DFT results

As measured, unstrained LiCl (rock-salt, Fm-3m) has a density of 2.068 g/cm³ (298 K). PBEsol gives B1 LiCl (+4.5% biaxial strain in the (110) plane) a volumetric mass density of 2.031 g/cc, a mean nearest-neighbour distance of 2.562 Å, a distance from chlorine to the closest atom in its first coordination shell of 2.562 Å, a distance from chlorine to the furthest atom in its first coordination sphere of 2.644 Å and a strain perpendicular to the (110) plane of -2.075 %.

PBE gives trigonal Sn₅MgO₆ (space group P3m1) a volumetric mass density of 4.787 g/cc, a mean nearest-neighbour distance of 2.161 Å, an a-axis lattice constant of 3.374 Å, a cell length c of 25.12 Å and an average of the 4 shortest interatomic distances from the Sn site of 2.495 Å.

PBE+D3(BJ) predicts that monoclinic MoTaS₄ (space group Pm) has a volumetric mass density of 6.310 g/cc, a mean nearest-neighbour distance of 2.421 Å, an a-axis lattice constant of 5.614 Å, a cell parameter along the b axis of 3.235 Å, a cell length c of 6.167 Å and a cell angle beta (conventional cell) of 107.8 deg.

PBE predicts that HfZrO4 (space group I41/a) has a volumetric mass density of 8.112 g/cc, a mean nearest-neighbour distance of 2.067 Å, an a-axis lattice constant of 5.104 Å, a cell length c of 10.49 Å and a smallest separation between any zirconium atom and another atom of 2.061 Å.

PBEsol predicts that TiTaC2 (space group P63mc) has a volumetric mass density of 8.755 g/cc, a mean nearest-neighbour distance of 2.072 Å, an a-axis lattice constant of 3.606 Å, a cell length c of 8.516 Å and an average of the 4 shortest interatomic distances from the Ta site of 2.111 Å.

PBE gives cubic NiFeCr₆ (space group Pm3̄) a volumetric mass density of 7.776 g/cc, a mean nearest-neighbour distance of 2.299 Å, an a-axis lattice constant of 4.499 Å and an average of the 14 shortest interatomic distances from the Cr site of 2.614 Å.

Experimentally, Bi (R-3m) has a density of 9.747 g/cm³ (at STP). PBE gives hexagonal Bi (space group P6₃/mmc) a volumetric mass density of 10.95 g/cc, a mean nearest-neighbour distance of 3.485 Å, an a-axis lattice constant of 3.485 Å, a cell length c of 6.027 Å and a smallest separation between any bismuth atom and another atom of 3.485 Å.

PBEsol gives tetragonal NbHfBa₂O₆ (space group P4/mmm) a volumetric mass density of 7.628 g/cc, a mean nearest-neighbour distance of 2.221 Å, an a-axis lattice constant of 4.114 Å, a cell length c of 8.256 Å and an average of the 6 shortest interatomic distances from the Nb site of 2.051 Å.

rev-vdW-DF2 predicts that tetragonal SnMgSe₂ (space group P4mm) has a volumetric mass density of 4.573 g/cc, a mean nearest-neighbour distance of 2.686 Å, an a-axis lattice constant of 5.154 Å, a cell length c of 4.114 Å and an average of the 4 shortest interatomic distances from the Se site of 2.770 Å.

Measurements on Rh2BaB2 (I4/mmm) find a = 3.915 Å. PBE predicts that tetragonal Rh₂BaB₂ (space group I4/mmm) has a volumetric mass density of 6.865 g/cc, a mean nearest-neighbour distance of 2.382 Å, an a-axis lattice constant of 3.928 Å, a cell length c of 11.44 Å and an average of the 4 shortest interatomic distances from the Rh site of 2.110 Å.

PBEsol gives rhombohedral Mo₂WV₂C₅ (space group R3̄m) a volumetric mass density of 9.253 g/cc, a mean nearest-neighbour distance of 2.113 Å, an a-axis lattice constant of 3.003 Å, a cell length c of 37.06 Å and an average of the 6 shortest interatomic distances from the Mo site of 2.161 Å.

Experiment gives CuGaS2 (I-42d) a density of 4.4 g/cm³ (gallite, calculated from lattice constants, X-ray cell) and a = 5.36, c = 10.49 Å (tetragonal). PBE predicts that chalcopyrite CuGaS2 (space group I-42d) has a volumetric mass density of 4.213 g/cc, a mean nearest-neighbour distance of 2.324 Å, an a-axis lattice constant of 5.395 Å, a cell length c of 10.69 Å and an average of the 4 shortest interatomic distances from the S site of 2.329 Å.

PBEsol gives NaLaSn2O6 (space group I-42m) a volumetric mass density of 6.387 g/cc, a mean nearest-neighbour distance of 2.144 Å, an a-axis lattice constant of 5.604 Å, a cell length c of 8.202 Å and an average of the 20 shortest interatomic distances from the Na site of 3.103 Å.

Experimentally, SiS2 (Ibam) has a density of 2 g/cm³. PBEsol predicts that tetragonal SiS₂ (space group P4₂/mnm) has a volumetric mass density of 2.976 g/cc, a mean nearest-neighbour distance of 2.233 Å, an a-axis lattice constant of 5.563 Å, a cell length c of 3.326 Å and an average of the 6 shortest interatomic distances from the Si site of 2.303 Å.

PBEsol predicts that tetragonal Mo₃Hf₂N₅ (space group I4/mmm) has a volumetric mass density of 11.26 g/cc, a mean nearest-neighbour distance of 2.131 Å, an a-axis lattice constant of 3.086 Å, a cell length c of 22.14 Å and an average of the 6 shortest interatomic distances from the Mo site of 2.207 Å.

PBE predicts that orthorhombic Pd₃Co₅Si₂Ge₂ (space group Pmm2) has a volumetric mass density of 8.931 g/cc, a mean nearest-neighbour distance of 2.375 Å, an a-axis lattice constant of 3.967 Å, a cell parameter along the b axis of 5.258 Å, a cell length c of 7.268 Å and an average distance from the Pd site to its first coordination shell of 2.721 Å.

PBEsol gives tetragonal AgRu (space group P4/mmm) a volumetric mass density of 11.61 g/cc, a mean nearest-neighbour distance of 2.616 Å, an a-axis lattice constant of 2.616 Å, a cell length c of 4.367 Å and an average of the 12 shortest interatomic distances from the Ag site of 2.780 Å.

As measured, Zn2Zr (Fd-3m) has a density of 7.16 g/cm³ (cubic) and a = 7.393 Å. PBEsol gives MgCu2-type Zn₂Zr a volumetric mass density of 7.646 g/cc, a mean nearest-neighbour distance of 2.722 Å, an a-axis lattice constant of 7.279 Å and an average of the 16 shortest interatomic distances from the Zr site of 3.051 Å.

LDA predicts that Sb4AlGaN3P3 (space group P3m1) has a volumetric mass density of 4.801 g/cc, a mean nearest-neighbour distance of 2.220 Å, an a-axis lattice constant of 3.587 Å, a cell length c of 44.61 Å and an average distance from the Sb site to its first coordination shell of 2.531 Å.

PBEsol gives tetragonal PbPt₂YP (space group P4/nmm) a volumetric mass density of 11.97 g/cc, a mean nearest-neighbour distance of 2.652 Å, an a-axis lattice constant of 4.443 Å, a cell length c of 10.08 Å and an average of the 5 shortest interatomic distances from the Pb site of 2.687 Å.

PBE gives hexagonal Mo₃Ti₃SiGe₂ (space group P6̄2m) a volumetric mass density of 7.144 g/cc, a mean nearest-neighbour distance of 2.573 Å, an a-axis lattice constant of 7.031 Å, a cell length c of 3.284 Å and an average of the 12 shortest interatomic distances from the Mo site of 2.841 Å.

Experimentally, CaMn2O4 (marokite, Pbcm) has a density of 4.64 g/cm³ (measured specific gravity). r2SCAN predicts that CaMn2O4 (space group I41/a) (remark: not the ground state) has a volumetric mass density of 4.309 g/cc, a mean nearest-neighbour distance of 1.944 Å, an a-axis lattice constant of 5.883 Å, a cell length c of 9.531 Å and an average of the 4 shortest interatomic distances from the Ca site of 2.328 Å.

When CrTe (P63/mmc) is measured, a = 3.981 Å. PBE predicts that NiAs-type CrTe (remark: not the ground state) has a volumetric mass density of 6.731 g/cc, a mean nearest-neighbour distance of 2.816 Å, an a-axis lattice constant of 4.121 Å, a cell length c of 6.027 Å and an average of the 8 shortest interatomic distances from the Cr site of 2.865 Å.

PBE gives trigonal ScYBi₂O₆ (space group P3m1) a volumetric mass density of 7.575 g/cc, a mean nearest-neighbour distance of 2.278 Å, an a-axis lattice constant of 3.695 Å, a cell length c of 12.01 Å and an average of the 7 shortest interatomic distances from the Bi site of 2.474 Å.

PBEsol predicts that trigonal AlB₃N₂Sb₂ (space group P3m1) has a volumetric mass density of 5.264 g/cc, a mean nearest-neighbour distance of 1.913 Å, an a-axis lattice constant of 3.325 Å, a cell length c of 10.91 Å and an average of the 4 shortest interatomic distances from the Sb site of 2.179 Å.

Experimentally, WB2 (P6/mmm) has a = 3.02, c = 3.05 Å (AlB2 type). Experimentally, WB2 (hexagonal) has a density of 12.75 g/cm³. PBEsol predicts that AlB2-type WB2 (space group P6/mmm) has a volumetric mass density of 13.10 g/cc, a mean nearest-neighbour distance of 1.960 Å, an a-axis lattice constant of 3.011 Å, a cell length c of 3.317 Å and an average of the 12 shortest interatomic distances from the W site of 2.403 Å.

PBEsol predicts that MgTiB4 (space group Pmmm) has a volumetric mass density of 3.615 g/cc, a mean nearest-neighbour distance of 1.964 Å, an a-axis lattice constant of 3.047 Å, a cell parameter along the b axis of 3.298 Å, a cell length c of 5.276 Å and an average of the 12 shortest interatomic distances from the Ti site of 2.402 Å.

PBEsol predicts that Nb3Co3GeSi2 (space group P-6) has a volumetric mass density of 8.066 g/cc, a mean nearest-neighbour distance of 2.435 Å, an a-axis lattice constant of 6.165 Å, a cell length c of 3.655 Å and an average of the 15 shortest interatomic distances from the Nb site of 2.862 Å.

r2SCAN gives monoclinic WHfSe₂Te₂ (space group P2/m) a volumetric mass density of 8.127 g/cc, a mean nearest-neighbour distance of 2.655 Å, an a-axis lattice constant of 6.305 Å, a cell parameter along the b axis of 3.631 Å, a cell length c of 6.929 Å and a cell angle beta (conventional cell) of 92.71 deg.

r2SCAN gives Mg5S3SeTe (space group Imm2) a volumetric mass density of 2.792 g/cc, a mean nearest-neighbour distance of 2.517 Å, an a-axis lattice constant of 4.177 Å, a cell parameter along the b axis of 4.178 Å, a cell length c of 28.91 Å and an average of the 4 shortest interatomic distances from the Mg site of 2.544 Å.

PBE predicts that trigonal Al₂Ga₄N₅Sb (space group P3m1) has a volumetric mass density of 5.120 g/cc, a mean nearest-neighbour distance of 2.007 Å, an a-axis lattice constant of 3.176 Å, a cell length c of 19.48 Å and an average of the 4 shortest interatomic distances from the Sb site of 3.068 Å.

Measurements on AlTi (P4/mmm) find a density of 3.8 g/cm³ (stoichiometric binary). PBE predicts that B2 AlTi has a volumetric mass density of 3.843 g/cc, a mean nearest-neighbour distance of 2.759 Å, an a-axis lattice constant of 3.186 Å and a smallest separation between any aluminum atom and another atom of 2.759 Å.